Calculated properties

Crystal; Symmetry; experiment; Method; Remark; Result
Ti4GaC2P; P-6m2; -; r²SCAN; metallic, and in good metals electrons carry most of the heat; "electronic thermal conductivity by Wiedemann Franz at 300 K 29 W/(m K); bulk over shear modulus 1.41; longitudinal sound speed 8.02 km/s; transverse sound speed 4.84 km/s; mean sound speed 5.35 km/s; Debye temperature 675 K; minimum lattice thermal conductivity 1.8 W/(m K)"
ordered Zr0.25Ti0.75N; Pm-3m; -; r²SCAN; metallic, and in good metals electrons carry most of the heat; "electronic thermal conductivity by Wiedemann Franz at 300 K 33 W/(m K); bulk over shear modulus 1.54; longitudinal sound speed 9.45 km/s; transverse sound speed 5.58 km/s; mean sound speed 6.18 km/s; Debye temperature 847 K; minimum lattice thermal conductivity 2.4 W/(m K)"
NiSbSe; P213; -; r²SCAN; metallic, and in good metals electrons carry most of the heat; "electronic thermal conductivity by Wiedemann Franz at 300 K 23 W/(m K); bulk over shear modulus 1.80; longitudinal sound speed 4.68 km/s; transverse sound speed 2.64 km/s; mean sound speed 2.94 km/s; Debye temperature 328 K; minimum lattice thermal conductivity 0.78 W/(m K)"
Ti4GaGeN2; P-6m2; -; r²SCAN; metallic, and in good metals electrons carry most of the heat; "electronic thermal conductivity by Wiedemann Franz at 300 K 29 W/(m K); bulk over shear modulus 1.60; longitudinal sound speed 7.43 km/s; transverse sound speed 4.34 km/s; mean sound speed 4.81 km/s; Debye temperature 612 K; minimum lattice thermal conductivity 1.6 W/(m K)"
B2 ScCu; Pm-3m; -; r²SCAN; metallic, and in good metals electrons carry most of the heat; "electronic thermal conductivity by Wiedemann Franz at 300 K 31 W/(m K); bulk over shear modulus 2.16; longitudinal sound speed 5.41 km/s; transverse sound speed 2.90 km/s; mean sound speed 3.23 km/s; Debye temperature 375 K; minimum lattice thermal conductivity 0.94 W/(m K)"
NdNiSi2 (neodymium nickel silicide); Cmcm; -; r²SCAN; metallic, and in good metals electrons carry most of the heat; "electronic thermal conductivity by Wiedemann Franz at 300 K 36 W/(m K); bulk over shear modulus 1.67; longitudinal sound speed 5.94 km/s; transverse sound speed 3.43 km/s; mean sound speed 3.80 km/s; Debye temperature 439 K; minimum lattice thermal conductivity 1.1 W/(m K)"
Nb6IrAl; Pm-3; -; r²SCAN; metallic, and in good metals electrons carry most of the heat; "electronic thermal conductivity by Wiedemann Franz at 300 K 9.8 W/(m K); bulk over shear modulus 2.12; longitudinal sound speed 5.90 km/s; transverse sound speed 3.18 km/s; mean sound speed 3.55 km/s; Debye temperature 409 K; minimum lattice thermal conductivity 1.0 W/(m K)"
YPdGa2Al4 intermetallic; P4/mmm; -; r²SCAN; metallic, and in good metals electrons carry most of the heat; "electronic thermal conductivity by Wiedemann Franz at 300 K (PBEsol) 35 W/(m K); bulk over shear modulus 1.88; longitudinal sound speed 5.79 km/s; transverse sound speed 3.23 km/s; mean sound speed 3.60 km/s; Debye temperature 408 K; minimum lattice thermal conductivity 0.99 W/(m K)"
HfZr4Zn intermetallic; P4/mmm; -; r²SCAN; metallic, and in good metals electrons carry most of the heat; "electronic thermal conductivity by Wiedemann Franz at 300 K 9.5 W/(m K); bulk over shear modulus 3.17; longitudinal sound speed 4.12 km/s; transverse sound speed 1.94 km/s; mean sound speed 2.19 km/s; Debye temperature 234 K; minimum lattice thermal conductivity 0.57 W/(m K)"
ZrNi4Sn intermetallic; F-43m; -; r²SCAN; metallic, and in good metals electrons carry most of the heat; "electronic thermal conductivity by Wiedemann Franz at 300 K 11 W/(m K); bulk over shear modulus 2.56; longitudinal sound speed 5.49 km/s; transverse sound speed 2.78 km/s; mean sound speed 3.12 km/s; Debye temperature 390 K; minimum lattice thermal conductivity 1.1 W/(m K)"
Sc2GaAs (scandium gallium arsenide); Cmcm; -; r²SCAN; metallic, and in good metals electrons carry most of the heat; "electronic thermal conductivity by Wiedemann Franz at 300 K (PBEsol) 19 W/(m K); bulk over shear modulus 1.58; longitudinal sound speed 5.70 km/s; transverse sound speed 3.34 km/s; mean sound speed 3.70 km/s; Debye temperature 403 K; minimum lattice thermal conductivity 0.92 W/(m K)"
YCuGe (yttrium copper germanide); P63/mmc; -; r²SCAN; metallic, and in good metals electrons carry most of the heat; "electronic thermal conductivity by Wiedemann Franz at 300 K 15 W/(m K); bulk over shear modulus 1.61; longitudinal sound speed 5.20 km/s; transverse sound speed 3.03 km/s; mean sound speed 3.36 km/s; Debye temperature 374 K; minimum lattice thermal conductivity 0.88 W/(m K)"
Y2RhIr intermetallic; Fm-3m; -; r²SCAN; metallic, and in good metals electrons carry most of the heat; "electronic thermal conductivity by Wiedemann Franz at 300 K (PBEsol) 120 W/(m K); bulk over shear modulus 3.31; longitudinal sound speed 4.28 km/s; transverse sound speed 1.99 km/s; mean sound speed 2.24 km/s; Debye temperature 246 K; minimum lattice thermal conductivity 0.63 W/(m K)"
MgCu2-type SrAl2; Fd-3m; -; r²SCAN; metallic, and in good metals electrons carry most of the heat; "electronic thermal conductivity by Wiedemann Franz at 300 K 42 W/(m K); bulk over shear modulus 1.28; longitudinal sound speed 5.63 km/s; transverse sound speed 3.48 km/s; mean sound speed 3.84 km/s; Debye temperature 399 K; minimum lattice thermal conductivity 0.85 W/(m K)"
Hf2Ge (hafnium germanide); I4/mcm; -; r²SCAN; metallic, and in good metals electrons carry most of the heat; "electronic thermal conductivity by Wiedemann Franz at 300 K 31 W/(m K); bulk over shear modulus 1.39; longitudinal sound speed 4.73 km/s; transverse sound speed 2.87 km/s; mean sound speed 3.17 km/s; Debye temperature 353 K; minimum lattice thermal conductivity 0.81 W/(m K)"
CaZnSn intermetallic; P63mc; -; r²SCAN; metallic, and in good metals electrons carry most of the heat; "electronic thermal conductivity by Wiedemann Franz at 300 K 19 W/(m K); bulk over shear modulus 1.26; longitudinal sound speed 4.51 km/s; transverse sound speed 2.80 km/s; mean sound speed 3.09 km/s; Debye temperature 321 K; minimum lattice thermal conductivity 0.68 W/(m K)"
ordered RuGa0.5Al0.5; Fm-3m; -; r²SCAN; metallic, and in good metals electrons carry most of the heat; "electronic thermal conductivity by Wiedemann Franz at 300 K 80 W/(m K); bulk over shear modulus 2.02; longitudinal sound speed 6.36 km/s; transverse sound speed 3.47 km/s; mean sound speed 3.87 km/s; Debye temperature 486 K; minimum lattice thermal conductivity 1.3 W/(m K)"
YB2C2; I4/mcm; YB2C2 (P4/mbm): Debye temperature = 680 K (polycrystal, calorimetric, T^3 term of the heat capacity); r²SCAN; metallic, and in good metals electrons carry most of the heat; "electronic thermal conductivity by Wiedemann Franz at 300 K 49 W/(m K); bulk over shear modulus 1.49; longitudinal sound speed 8.92 km/s; transverse sound speed 5.31 km/s; mean sound speed 5.88 km/s; Debye temperature 806 K; minimum lattice thermal conductivity 2.3 W/(m K)"
Co4Ga; I4/m; -; r²SCAN; metallic, and in good metals electrons carry most of the heat; "electronic thermal conductivity by Wiedemann Franz at 300 K (PBEsol) 98 W/(m K); bulk over shear modulus 2.67; longitudinal sound speed 5.58 km/s; transverse sound speed 2.79 km/s; mean sound speed 3.13 km/s; Debye temperature 414 K; minimum lattice thermal conductivity 1.2 W/(m K)"
Ti3SiO; Cmcm; -; r²SCAN; metallic, and in good metals electrons carry most of the heat; "electronic thermal conductivity by Wiedemann Franz at 300 K 24 W/(m K); bulk over shear modulus 1.81; longitudinal sound speed 8.12 km/s; transverse sound speed 4.58 km/s; mean sound speed 5.10 km/s; Debye temperature 646 K; minimum lattice thermal conductivity 1.7 W/(m K)"
Sc4C2SbTe; P-6m2; -; r²SCAN; metallic, and in good metals electrons carry most of the heat; "electronic thermal conductivity by Wiedemann Franz at 300 K (PBEsol) 24 W/(m K); bulk over shear modulus 1.69; longitudinal sound speed 6.05 km/s; transverse sound speed 3.48 km/s; mean sound speed 3.86 km/s; Debye temperature 438 K; minimum lattice thermal conductivity 1.0 W/(m K)"
Ti4AlC2S; P-6m2; -; r²SCAN; metallic, and in good metals electrons carry most of the heat; "electronic thermal conductivity by Wiedemann Franz at 300 K 42 W/(m K); bulk over shear modulus 1.22; longitudinal sound speed 8.87 km/s; transverse sound speed 5.55 km/s; mean sound speed 6.12 km/s; Debye temperature 771 K; minimum lattice thermal conductivity 2.0 W/(m K)"
Ho3Ni6Al2 intermetallic; Im-3m; -; r²SCAN; metallic, and in good metals electrons carry most of the heat; "electronic thermal conductivity by Wiedemann Franz at 300 K 12 W/(m K); bulk over shear modulus 1.92; longitudinal sound speed 4.68 km/s; transverse sound speed 2.59 km/s; mean sound speed 2.89 km/s; Debye temperature 344 K; minimum lattice thermal conductivity 0.88 W/(m K)"
TaVAl intermetallic; Imma; -; r²SCAN; metallic, and in good metals electrons carry most of the heat; "electronic thermal conductivity by Wiedemann Franz at 300 K 19 W/(m K); bulk over shear modulus 1.56; longitudinal sound speed 5.84 km/s; transverse sound speed 3.43 km/s; mean sound speed 3.80 km/s; Debye temperature 455 K; minimum lattice thermal conductivity 1.1 W/(m K)"
NbSiAs; P4/nmm; -; r²SCAN; metallic, and in good metals electrons carry most of the heat; "electronic thermal conductivity by Wiedemann Franz at 300 K 18 W/(m K); bulk over shear modulus 1.55; longitudinal sound speed 6.67 km/s; transverse sound speed 3.93 km/s; mean sound speed 4.35 km/s; Debye temperature 512 K; minimum lattice thermal conductivity 1.3 W/(m K)"
LaCoPO; P4/nmm; -; r²SCAN; metallic, and in good metals electrons carry most of the heat; "electronic thermal conductivity by Wiedemann Franz at 300 K (PBEsol) 26 W/(m K); bulk over shear modulus 1.87; longitudinal sound speed 5.46 km/s; transverse sound speed 3.05 km/s; mean sound speed 3.40 km/s; Debye temperature 398 K; minimum lattice thermal conductivity 1.0 W/(m K)"
CaCuIn5 intermetallic; P4/mmm; -; r²SCAN; metallic, and in good metals electrons carry most of the heat; "electronic thermal conductivity by Wiedemann Franz at 300 K 45 W/(m K); bulk over shear modulus 3.46; longitudinal sound speed 3.24 km/s; transverse sound speed 1.48 km/s; mean sound speed 1.67 km/s; Debye temperature 173 K; minimum lattice thermal conductivity 0.42 W/(m K)"
YZnSn intermetallic; P63/mmc; -; r²SCAN; metallic, and in good metals electrons carry most of the heat; "electronic thermal conductivity by Wiedemann Franz at 300 K 23 W/(m K); bulk over shear modulus 1.45; longitudinal sound speed 4.56 km/s; transverse sound speed 2.74 km/s; mean sound speed 3.03 km/s; Debye temperature 316 K; minimum lattice thermal conductivity 0.69 W/(m K)"
V6SnSb; Pm-3; -; r²SCAN; metallic, and in good metals electrons carry most of the heat; "electronic thermal conductivity by Wiedemann Franz at 300 K 7.3 W/(m K); bulk over shear modulus 2.65; longitudinal sound speed 5.98 km/s; transverse sound speed 3.00 km/s; mean sound speed 3.36 km/s; Debye temperature 407 K; minimum lattice thermal conductivity 1.1 W/(m K)"
CaLaCuGa intermetallic; F-43m; -; r²SCAN; metallic, and in good metals electrons carry most of the heat; "electronic thermal conductivity by Wiedemann Franz at 300 K 16 W/(m K); bulk over shear modulus 2.07; longitudinal sound speed 3.97 km/s; transverse sound speed 2.15 km/s; mean sound speed 2.40 km/s; Debye temperature 246 K; minimum lattice thermal conductivity 0.55 W/(m K)"
Nb4AlSnC2 (niobium aluminum tin carbide); P-6m2; -; r²SCAN; metallic, and in good metals electrons carry most of the heat; "electronic thermal conductivity by Wiedemann Franz at 300 K 27 W/(m K); bulk over shear modulus 1.73; longitudinal sound speed 6.47 km/s; transverse sound speed 3.70 km/s; mean sound speed 4.11 km/s; Debye temperature 494 K; minimum lattice thermal conductivity 1.3 W/(m K)"
Zr5BSb3; P63/mcm; -; r²SCAN; metallic, and in good metals electrons carry most of the heat; "electronic thermal conductivity by Wiedemann Franz at 300 K (PBEsol) 22 W/(m K); bulk over shear modulus 1.54; longitudinal sound speed 5.52 km/s; transverse sound speed 3.25 km/s; mean sound speed 3.60 km/s; Debye temperature 395 K; minimum lattice thermal conductivity 0.91 W/(m K)"